formula & symmetry & system & functional & result & measured \\
\hline
Z-phase NbCrN & - & ε_biax = +2.4% in the (001) plane, all other strains zero & PBE & mean distance to the nearest neighbour 2.079 Å; shortest distance from Nb to its first shell of neighbours 2.202 Å; longest distance from Nb to its first shell of neighbours 2.314 Å & - \\
RuNi & R-3m, No. 166 & ε_biax = +2% in the (0001) plane, all other strains zero & SevenNet-0 (machine-learned potential) & energy relative to the unstrained cell 18.32 meV/atom; mean in-plane stress, positive in tension 11.07 GPa & - \\
CaBaHfZrO6 & Pm & +1% uniaxial strain along [100] & r²SCAN & volume 14.2 Å³ per atom & - \\
Mg2Pb2SeTe3 & Fmm2, No. 42 & - & r²SCAN & formation energy -0.70 eV per atom & - \\
β-TaNO & - & - & PBE & shortest distance from O to its first shell of neighbours 2.022 Å; longest distance from O to its first shell of neighbours 2.175 Å & - \\
rhombohedral perovskite lanthanum aluminate & - & - & GW (G0W0 from PBE) & calculated band gap 5.83 eV & band gap = 5.6 eV (single crystal, optical measurement) \\
In2GeSiO7 & Cm, No. 8 & (001) biaxial strain, ε = +1.2% & PBE & longest distance from Ge to its first shell of neighbours 1.772 Å; strain normal to the (001) plane -1.250 % & - \\
lead selenide (PbSe) & - & sheet, in-plane strain: -2%, biaxial & MACE-MPA-0 (machine-learned potential) & lowest optical phonon at the zone centre (negative if imaginary) 32.58 cm⁻¹ & - \\